Computed values

Mg3CdO4 (space group Pmmm), +0.75% uniaxial strain along [100] by r2SCAN+D3(BJ) → volume 10.3 Å³/atom
EuSi2 (space group I4/mmm) by PBEsol → volume 22.4 Å³/atom; vs experiment: EuSi2 (P6/mmm): volume 21.24 Å³/atom (diffraction)
YAu (space group Cmcm), on the lattice of YPd by PBEsol (remark: without LO-TO splitting) → highest zone-center phonon frequency 190 cm-1
VSTe (space group P3m1), on the lattice of SnSTe by PBEsol+DMFT → largest lasting moment of a d shell in the paramagnet 1.621 μB, largest instantaneous moment of a d shell 2.299 μB, mass enhancement of the quasiparticles 3.074
Cd3Hg3Se2Te3S (space group Cm) by PET-OMAD-S (machine-learned potential) → shear modulus (Hill average) 13.10 GPa, Young's modulus (Hill average) 35.86 GPa, highest zone-centre vibration of the computed cell 234.0 cm⁻¹, energy of mixing from Cd3Hg3Se2Te4 and Cd3Hg3Se2S4 in the Cm structure 9.695 meV/atom, Poisson's ratio (Hill average) 0.369, longitudinal speed of sound in a polycrystal 3.042 km/s
NaAlS2 (space group R3m) by PET-MAD-S 1.6 (machine-learned potential) (remark: without LO-TO splitting) → highest zone-center phonon frequency 456 cm-1
SrCuGa (space group P6_3/mmc) by r2SCAN+D3(BJ)-ATM → density of states within about 0.2 eV of the Fermi level 0.775 states/eV per atom
InSbSeTe2 (space group C2/m), on the lattice of BiSbSeTe2 by LDA (remark: doubtful: the gap is so narrow that the bands may be crossed or inverted) → calculated band gap 0.06 eV
Ca2LaRuO6 (space group P-1), on the lattice of Ba2LaRuO6 by HSE06 (remark: doubtful: the cells may differ in a second way, such as a distortion that only some of them made, so their differences needn't come from the stated change) → lowest optical phonon at the zone centre (negative if imaginary) 98.49 cm⁻¹
TeS2 (space group C2) by LDA → calculated smallest direct gap 1.757 eV
TiCo3B (space group Pm-3m) by HISS (remark: without LO-TO splitting) → highest zone-center phonon frequency 758 cm-1
K2MgZnAu2Se4 (space group C222) by HSE06 → mean electron effective mass 0.38 m_e